tetragonal Co2PdPt5 (space group I4/mmm, tetragonal) (uniaxially strained by +2.4% along [001]) was studied in AM05, where its DOS near EF (about ±0.2 eV) equals 1.496 states/eV per atom, its spin polarization near the Fermi level equals -50.05 % and its largest single-site spin moment (m_max) equals 1.981 Bohr magnetons.
cubic Sc4Fe3Ru (space group Im-3m, cubic) was studied in GGA-PBEsol, where its net magnetic moment μ equals 0.33 μB/atom.
Within r2SCAN+rVV10, Ti3S5Se (space group Cm) is found to have a ΔHf of -1.55 eV/atom.
Within HSE03, cubic ordered Mo3Ge0.5Si0.5 (space group Pm-3, cubic) is found to have a volume of 14.6 Å³/atom.
tetragonal Hf2TaAu (space group P4/mmm, tetragonal) was studied in optPBE-vdW, where its volume equals 19.9 Å³/atom.
rhombohedral NaInO2 (space group R3m, rhombohedral) was studied in GGA-PBEsol, where its ΔHf equals -1.67 eV/atom.
Within PBEsol+SOC, trigonal MnNi3Ga2 (space group P-3m1, trigonal) ((0001)-plane biaxial strain: +0.75%) is found to have a DOS near EF (about ±0.2 eV) of 0.611 states/eV per atom, a largest single-site spin moment (m_max) of 3.364 Bohr magnetons and a largest single-atom μ_orb (magnitude) of 0.014 Bohr magnetons.
In experiments on WIr (Pmma), the volume is 14.78 Å³/atom (diffraction). tetragonal WIr (space group I41/amd, tetragonal) was studied in r2SCAN+rVV10, where its volume equals 14.9 Å³/atom.
monoclinic Zr3Ti2NbN6 (space group C2/m, monoclinic) was studied in r²SCAN, where its volume equals 11.1 Å³/atom.
Within MACE-MPA-0 (machine-learned potential), orthorhombic MgGaPO (space group Pca21, orthorhombic) (remark: without LO-TO splitting) is found to have a maximum zone-center phonon frequency (no LO-TO splitting) of 397 cm⁻¹.
Within AM05, cubic CdRuPdIn (space group F-43m, cubic) is found to have a DOS near EF (about ±0.2 eV) of 0.449 states/eV per atom, an average band velocity magnitude at EF of 4.940 10⁵ m/s, a shear modulus (VRH average) of 64.01 GPa, an aggregate Young's modulus Y (VRH) of 169.4 GPa, an elastic stiffness coefficient c11 of 206.2 GPa and an elastic stiffness coefficient c12 of 136.9 GPa.
tetragonal YCu2Ga2 (space group I4/mmm, tetragonal) was studied in r²SCAN, where its volume equals 16.8 Å³/atom.
Within r²SCAN, tetragonal SrMo2Si2C (space group P4/mmm, tetragonal) (+1.2% [100]/[001] shear strain) is found to have a DOS near EF (about ±0.2 eV) of 0.418 states/eV per atom, a strain energy of 0.681 meV atom⁻¹ and a shear stress component of 1.096 GPa.
Within vdW-DF-C09, cubic LuAl (space group Pm-3m, cubic) is found to have a volume of 21.0 Å³/atom.
Experiment gives CdCO3 (R-3c) at ambient pressure a highest zone-centre phonon of 1393 cm⁻¹ (powder, Raman at ambient conditions). otavite (CdCO3) (space group R-3c, rhombohedral) (under 3 GPa) was studied in r²SCAN (remark: without LO-TO splitting), where its maximum zone-center phonon frequency (no LO-TO splitting) equals 1422 cm⁻¹.
epsilon-Cu3Sn (space group Pmmn, orthorhombic) ((001)-plane biaxial strain: -0.8%) was studied in GGA-PBEsol, where its DOS near EF (about ±0.2 eV) equals 0.265 states/eV per atom, its strain energy equals 0.948 meV atom⁻¹ and its mean in-plane stress σ∥ (positive = tensile) equals -1.243 GPa.
Within GGA-PBEsol, NbRuRhGa (space group F-43m) is found to have a lowest zone-center optical phonon frequency (negative if imaginary) of 148.8 cm⁻¹.
hexagonal RuPd5 (space group P-62m, hexagonal) (uniaxially strained by +3% along [11-20]) was studied in HSE, where its DOS near EF (about ±0.2 eV) equals 1.107 states/eV per atom, its strain energy equals 3.622 meV atom⁻¹ and its applied uniaxial stress (σ > 0 for tension) equals 3.639 GPa.
CdZr3N (space group Pmmm) was studied in MACE-MPA-0 (machine-learned potential), where its incompressibility equals 104 GPa.
Within r2SCAN+D3(BJ)-ATM, monoclinic ordered Zr0.5Ti0.5Br4 (space group P2, monoclinic) is found to have a static dielectric constant κ of 7.0.
Within PET-OMat-S (machine-learned potential), cubic YAlF6 (space group Fm-3m, cubic) ((001)-plane biaxial strain: -3%) is found to have a strain energy of 25.48 meV atom⁻¹ and a mean in-plane stress σ∥ (positive = tensile) of -9.042 GPa.
tetragonal PoAlGaTe4 (space group I-4, tetragonal) was studied in PET-MAD-S 1.6 (machine-learned potential), where its incompressibility equals 18 GPa.
monoclinic BaSr5Se3Te3 (space group Cm, monoclinic) was studied in r2SCAN+rVV10, where its volume equals 34.6 Å³/atom.
Within GGA-PBEsol, Sc2HfInC (space group P4/mmm) (+1% uniaxial strain along [110]) is found to have a lowest zone-center optical phonon frequency (negative if imaginary) of 119.5 cm⁻¹.
Within GGA-PBEsol, tetragonal ScHfSn (space group P4/nmm, tetragonal) is found to have a ρ × λ parallel to the c axis of 51.07 10⁻¹⁶ Ω m².
Within GGA-PBEsol, cubic RhGe2 (space group Fm-3m, cubic) (cell parameters taken from RhSn2) is found to have a DOS near EF (about ±0.2 eV) of 0.518 states/eV per atom and an average band velocity magnitude at EF of 6.487 10⁵ m/s.
MgHfAu2Si2 (space group P-6m2) was studied in GGA-PBEsol, where its volume equals 17.0 Å³/atom.
orthorhombic Ta4ZrNbW2Co4 (space group Amm2, orthorhombic) ((001)-plane biaxial strain: +1.5%) was studied in GGA-PBEsol, where its lowest zone-center optical phonon frequency (negative if imaginary) equals 80.42 cm⁻¹.
orthorhombic FeMn3B2 (space group Fmm2, orthorhombic) was studied in GGA-PBEsol, where its lowest zone-center optical phonon frequency (negative if imaginary) equals 258.9 cm⁻¹.
hexagonal Nb4AuGaC2 (space group P-6m2, hexagonal) was studied in PET-MAD-S 1.6 (machine-learned potential), where its incompressibility equals 179 GPa.
Within r²SCAN, tetragonal Ta4Nb3V (space group P4/mmm, tetragonal) is found to have a ΔHf of 0.02 eV/atom.
Hg7Sn (space group Fm-3m) was studied in GAM, where its ν_VRH equals 0.346, its longitudinal acoustic velocity (polycrystalline average) equals 1.207 km/s, its aggregate shear-wave velocity VS equals 0.585 km/s and its θD^el equals 60.70 K.